tetragonal BiCsTe$_4$ in P4/nbm; HSE06; calculated least direct gap 0.67 eV
Mg5CdS6 in Cm; r2SCANh; calculated least direct gap 4.12 eV; density 2.56 g/cm³; energy above competing phases 27 meV/atom
triclinic Mo$_2$CuCl$_7$ in P-1; r2SCAN+rVV10; calculated least direct gap 1.44 eV
tetragonal AgBa$_2$TeO$_6$ in I4/m; HSE06; calculated least direct gap 1.60 eV
orthorhombic Fe$_2$KTe$_2$ in Cmmm; r2SCAN; calculated least direct gap 0.36 eV
βII-VLi$_3$O$_4$; HSE06; calculated least direct gap 5.83 eV; vs experiment: optical gap 3.87 eV (single crystal, UV-visible transmission edge)
tetragonal CsAuCl3 perovskite in I4/mmm; HSEsol; calculated least direct gap 1.57 eV; calculated band gap with spin-orbit coupling 1.50 eV; density 4.84 g/cm³; energy above competing phases -11 meV/atom
tetragonal BiAgOSe in P4/nmm; HSE06; calculated least direct gap 1.44 eV
cubic MgBaRb$_2$Br$_6$ in Fm-3m; HSE06; calculated least direct gap 5.04 eV
hexagonal Be$_2$BaO$_3$ in P6/mmm; HSE06; calculated least direct gap 3.62 eV; density 4.13 g/cm³
GaPO4 in C2; HSE06; calculated least direct gap 6.70 eV; vs experiment: GaPO4 (P3121): band gap 7.1 eV
Li3OF in R-3m; HSE06; calculated least direct gap 6.65 eV
tetragonal AuNiRbF$_6$ in I-4; r2SCAN+U; calculated least direct gap 1.43 eV
monoclinic NaK$_2$As$_7$ in Cc; HSE06; calculated least direct gap 2.06 eV
orthorhombic MnK$_2$Se$_2$ in Ibam; HSE06; calculated least direct gap 3.41 eV
monoclinic DyLiTe$_2$ in P2/m; HSE06 (remark: 4f levels left out); calculated least direct gap 1.86 eV
cubic NbAcBa$_2$O$_6$ in Fm-3m; PBEsol; calculated least direct gap 3.00 eV
cubic Ca$_3$BaSe$_4$ in Pm-3m; HSE06; calculated least direct gap 2.86 eV
cubic FeAgRb$_2$F$_6$ in Fm-3m; r2SCAN; calculated least direct gap 1.47 eV
monoclinic SnAuAs in C2; HSE06; calculated least direct gap 0.83 eV
tetragonal SnF$_4$ in I4$_1$/amd; r2SCAN+rVV10; calculated least direct gap 4.40 eV
BaReN3 in Cmcm, no spin; PBE; calculated least direct gap 0.41 eV
Ca4AsBr5 in C2/m; HSEsol; calculated least direct gap 2.65 eV; density 3.44 g/cm³; energy above competing phases 2 meV/atom
LiCoBO3 in P-1; r2SCAN; calculated least direct gap 2.10 eV
tetragonal LaOF in P4/nmm; HSE06; calculated least direct gap 6.65 eV; density 5.99 g/cm³; energy above competing phases 91 meV/atom; vs experiment: LaOF (CaF2 type, Fm-3m): density 6 g/cm³ (X-ray density from lattice constants, X-ray diffraction)
tetragonal double perovskite WZnSr$_2$O$_6$; r2SCANh; calculated least direct gap 4.56 eV; density 6.97 g/cm³; energy above competing phases -13 meV/atom
IBrCl2 in C2/m; r2SCAN+D4; calculated least direct gap 1.77 eV
monoclinic LiPH$_3$Cl in P2$_1$/m; r2SCAN+rVV10; calculated least direct gap 4.85 eV
rhombohedral Na$_4$KRbAs$_2$ in R-3m; HSE06; calculated least direct gap 1.19 eV
rhombohedral FeSbF$_6$ in R-3; r2SCAN+U; calculated least direct gap 2.08 eV
orthorhombic HfCuCsS$_3$ in Cmcm; HSE06; calculated least direct gap 1.66 eV; vs experiment: band gap 1.7 eV (powder, diffuse reflectance)
orthorhombic Li$_3$B$_2$O$_4$F in Amm2; r2SCAN; calculated least direct gap 5.81 eV